[vdW-DF-cx] Pt₅Ti, (100)-oriented film, about 10 Å thick, with Cu for the outermost Pt: density of states within about 0.2 eV of the Fermi level = 0.698 states/eV per atom
[r2SCAN+rVV10] Sn₂Co [#140], substitutional Al impurity at the Co site, 1 in 8: density of states within about 0.4 eV of the Fermi level = 0.500 states/eV per atom
[GGA-PBEsol] SrMgSc2Au4 [R-3m], Ti substituting for Sc, 1 in 8: density of states within about 0.4 eV of the Fermi level = 0.633 states/eV per atom
[GGA-PBEsol] FeCuO3 [R-3], (0001) surface, 13.6 Å film (remark: not the ground state): surface energy = 0.52 J/m2
[GGA-PBEsol] Pd₄Nb₅As₄, (110)-oriented film, about 7 Å thick: density of states within about 0.2 eV of the Fermi level = 0.459 states/eV per atom
[GGA-PBEsol] GdVO4 [I41/amd], Eu substituting for Gd, 1 in 6: net spin moment of the cell = 41 μB, largest spin moment on one atom = 6.876 μB
[HSE06] Bi4P4TeS3 [Pm] (remark: doubtful: it includes the strain energy of another functional's geometry): energy of mixing from BiPTe and BiPS in the Pnma structure = 22.68 meV/atom
[HSE06] SnTaSe₂ [#187], substitutional Bi impurity at the Sn site, 1 in 9: density of states within about 0.4 eV of the Fermi level = 0.302 states/eV per atom
[r2SCAN+D3(BJ)] MgCa₅ [#187]: density of states within about 0.4 eV of the Fermi level = 1.109 states/eV per atom
[HSE06] NiPdCo₃Fe₅(110) surface [#99], 5.7 Å film (remark: doubtful: it includes the strain energy of another functional's geometry): surface energy = 2.09 J/m2
[r²SCAN] AlRh₈(110) surface [#139], 17.0 Å film: density of states within about 0.2 eV of the Fermi level = 1.405 states/eV per atom
[HSE06] NbAu2 [P6/mmm], Fe substituting for Au, 1 in 18: substitution energy = 0.56 eV
[SevenNet-0 (machine-learned potential)] Pt₄Ta [#87]: bulk modulus = 247 GPa
[HISS] Mn₂GeBr₆ [#12], 2D sheet, 1 layer: net magnetic moment = 1.11 μB/atom
[HSE06] BeZn4S5 [R3m], (11-20) surface, 3.7 Å film: ionization energy = 7.00 eV
[r²SCAN] rock-salt ZrN [#225], substitutional O impurity at the N site, 1 in 16: lattice constant a = 4.590 Å, mean distance from the doped site to its 6 nearest neighbours = 2.390 Å, change in volume per atom = 0.169 %
[GGA-PBEsol] Hf3ZrCo2 [Pmc21]: volume = 17.6 Å³/atom
[r²SCAN] ordered Rb₀.₅K₁.₅NaAs [#156], neutral vacancy on the Rb sublattice, 32-atom cell: computed widest gap near the Fermi level = 0.553 eV, computed gap between filled and empty levels = 0.000 eV
[DD-r2SCANH] Mg₃Ca₄H₁₄ [#157]: computed widest gap near the Fermi level = 5.241 eV, computed gap between filled and empty levels = 5.241 eV
[r²SCAN] AgPt₃Sr₂Sb₄ [#21], substitutional Ba impurity at the Sr site, 1 in 6: substitution energy = -0.23 eV
[GGA-PBEsol] Sr₄CaCdN₂Bi₂ [#123]: bulk modulus = 53 GPa
[GGA-PBEsol] monoclinic BiBa₂SbO₆(010) surface, 12.0 Å film: electron affinity = 3.53 eV
[revTPSS] WPt3Ag2 [P4/mmm]: computed band gap = 0.00 eV
[HSE06] Al₂InP₃ [#146], neutral vacancy on the P sublattice (site 4 of 4), 48-atom cell, from the pure elements (remark: doubtful: it includes the strain energy of another functional's geometry): formation energy = 4.38 eV
[HSE06] Cu₄Ca₂Si₃P [#99], substitutional Se impurity at the P site, 1 in 4: density of states within about 0.4 eV of the Fermi level = 0.199 states/eV per atom
[MS-PBEl] GaInCdO₄ [#8], substitutional N impurity at the O site (next to 2 Cd, 1 Ga and 1 In), 1 in 16 (remark: doubtful: it includes the strain energy of another functional's geometry): substitution energy = 4.37 eV
[r²SCAN] Al₂BaO₄ [#182]: formation energy = -3.32 eV/atom; vs lab value: Al2BaO4 (P63): formation enthalpy = -2324 kJ/mol (298 K, Kubaschewski's thermochemical tables)
[vdW-DF2] Heusler Co₂TiSi(110) surface, 6.0 Å film (remark: doubtful: it includes the strain energy of another functional's geometry): surface energy = 1.40 J/m2
[r²SCAN] UPS(100) surface [#129], 14.8 Å film (remark: doubtful: it includes the strain energy of another functional's geometry): surface energy = 1.11 J/m2
[GGA-PBEsol] Y₂CF₂, (112̄0)-oriented film, about 7 Å thick (on the ordered crystal's own axes), with Lu for the outermost Y: ionization energy = 3.40 eV
[GGA-PBEsol] Cu₄NiPtCo₂(112̄0) surface [#156], 6.4 Å film: net magnetic moment = 0.49 μB/atom
[GGA-PBEsol] Sn₂AuCuU₂ [#187], substitutional Ga impurity at the Sn site (next to 2 Au, 3 Cu and 6 U), 25% Ga: lattice constant a = 4.841 Å, lattice constant c = 5.802 Å, mean distance from the doped site to its 11 nearest neighbours = 2.947 Å, change in volume per atom = -2.626 %